Computed values

- PbTaSe2 (space group P-6m2): r2SCAN+D4 longitudinal sound speed 3.26 km s⁻¹, v_T 1.59 km s⁻¹, Debye temperature (Θ_D) 162 K; vs experimental value: Debye temperature = 144 K (single crystal, calorimetric, low-temperature heat capacity)
- KAl3(SO4)2(OH)6 (space group R-3m): LAK longitudinal sound speed 7.19 km s⁻¹, v_T 4.44 km s⁻¹, Debye temperature (Θ_D) 679 K
- tellurantimony (Sb2Te3): vdW-DF3-opt2 longitudinal sound speed 3.23 km s⁻¹, v_T 1.89 km s⁻¹, Debye temperature (Θ_D) 187 K; vs experimental value: longitudinal speed of sound = 2.95 km/s (polycrystal, 300 K, resonant ultrasound), transverse speed of sound = 1.75 km/s (polycrystal, 300 K, resonant ultrasound), Debye temperature = 160 K
- α-SnS: vdW-DF-cx longitudinal sound speed 3.69 km s⁻¹, v_T 2.17 km s⁻¹, Debye temperature (Θ_D) 244 K; vs experimental value: longitudinal speed of sound = 3715 m/s (ultrasonic pulse echo), transverse speed of sound = 1701 m/s, or 1.701 km/s (ultrasonic pulse echo), Debye temperature = 300 K (orthorhombic layer, calorimetric, three-dimensional Debye fit over narrow temperature range)
- NiYC2 (space group Amm2): BEEF-vdW longitudinal sound speed 6.89 km s⁻¹, v_T 4.02 km s⁻¹, Debye temperature (Θ_D) 570 K; vs experimental value: NiYC2 (Cm): Debye temperature = 582 K (calorimetric, relaxation calorimetry)
- C15 Zn2Hf: LAK longitudinal sound speed 4.63 km s⁻¹, v_T 2.74 km s⁻¹, Debye temperature (Θ_D) 352 K; vs experimental value: Debye temperature = 289 K (cubic Laves phase, MgCu2 type, polycrystal, calorimetric, at 0 K, zero field)
- Al20Ti2La (space group Fd-3m): RPBE longitudinal sound speed 7.11 km s⁻¹, v_T 4.31 km s⁻¹, Debye temperature (Θ_D) 542 K